First-principles data

formula	symmetry	system	lab value	functional	remark	result
Ba2SrCaSe4	P2/m	-	-	r2SCAN+D3(BJ)	doubtful: it includes the strain energy of another functional's geometry	formation energy -2.35 eV per atom
Mg₃ZnTe₄	R3̄m	-	-	r2SCAN+D3(BJ)	-	volume 25.1 Å³ per atom
W₂IrRh₅	Amm2	-	-	optB88-vdW	-	density of states within about 0.4 eV of the Fermi level 0.700 states/eV per atom
Pb2AlTaO6	Fm-3m	-	-	MACE-MPA-0 (machine-learned potential)	-	shear modulus (Hill average) 80.39 GPa; Young's modulus (Hill average) 207.7 GPa; elastic constant C11 243.5 GPa; elastic constant C12 127.7 GPa; elastic constant C44 100.2 GPa; highest zone-centre vibration of the computed cell 765.5 cm⁻¹
Hg₂Zn₃S₅	R3m	uniaxial [112̄0] strain of +1%	-	HSE	-	volume 22.3 Å³ per atom
Ta₄Cr₃	P6/mmm	uniaxial [0001] strain of +2.4%	-	HISS+SOC	-	volume 15.4 Å³ per atom
HfBe2	P6/mmm	-	-	vdW-DF3-opt2	-	lowest optical phonon at the zone centre (negative if imaginary) 355.1 cm⁻¹
RbTaF₃	Pm3̄m	(001) biaxial strain, ε∥ = -2.25%, ε⊥ = 0	-	GGA-PBEsol	-	density of states within about 0.2 eV of the Fermi level 0.995 states/eV per atom; energy relative to the unstrained cell 9.940 meV/atom; mean in-plane stress, positive in tension -4.934 GPa
PbSn₂ZnS₄	Cm	(100) biaxial strain, ε∥ = +3%, ε⊥ = 0	-	GGA-PBEsol	doubtful	static dielectric constant 31.1
BaSrScNbO₆	Cm	biaxial ε∥ = -0.5%, (001) plane	-	RS-DDH	-	computed band gap 4.88 eV
chalcopyrite ZnSiSb₂	-	-	-	GGA-PBEsol	doubtful	static dielectric constant 17.8
VWMoSi₆	Fmm2	-	-	PET-MAD-S 1.6 (machine-learned potential)	without LO-TO splitting	highest zone-center phonon 454 cm⁻¹
CoSn₂	I4/mcm	-	-	LDA	-	formation energy -0.16 eV per atom
In₅As₂Sb₃	Imm2	-	-	r²SCAN	-	lowest optical phonon at the zone centre (negative if imaginary) 38.49 cm⁻¹; mean lattice thermal conductivity at 300 K 11.09 W/(m K); mean lattice thermal conductivity at 300 K with a single isotope of each element 11.12 W/(m K)
Ga2SbS4	I4/m	+2.4% biaxial strain in the (001) plane	-	r²SCAN	-	lowest optical phonon at the zone centre (negative if imaginary) -45.81 cm⁻¹
Sc5InAlN7	R3m	-	-	HSE	-	computed band gap 1.59 eV
Sr₂CuO₂Cl	R3̄m	-	Sr2CuO2Cl (P3121): volume 21.34 Å³/atom (diffraction)	LDA	-	volume 19.9 Å³ per atom
NaAl₂BiO₆	R3	-	-	r2SCAN+D3(BJ)-ATM	without LO-TO splitting	highest zone-center phonon 747 cm⁻¹
MgGe₂Zn₄O₇	R3m	-	-	r²SCAN	-	density 4.967 g/cm³; mean distance to the nearest neighbour 1.987 Å; lattice constant a 3.239 Å; lattice constant c 59.95 Å; mean distance from the Ge site to its 4 nearest neighbours 2.226 Å
InGeSb	R-3m	-	-	GGA-PBEsol	-	volume 30.7 Å³ per atom
RbClF2	R-3m	-	-	GGA-PBEsol	doubtful	hole mass (harmonic mean over directions) 3.687 m_e
Ru₃Cu	Pmmm	-	-	HSE	-	computed band gap 0.00 eV
Rh3Pt6ZnCd2	C2/m	-	-	vdW-DF2	-	density of states within about 0.4 eV of the Fermi level 1.007 states/eV per atom; energy of mixing from RhPt2Zn and RhPt2Cd in the Cmmm structure 4.688 meV/atom
ZrTiPt₂Si₂	P4̄m2	-	-	LAK	-	electron effective mass 0.57 electron masses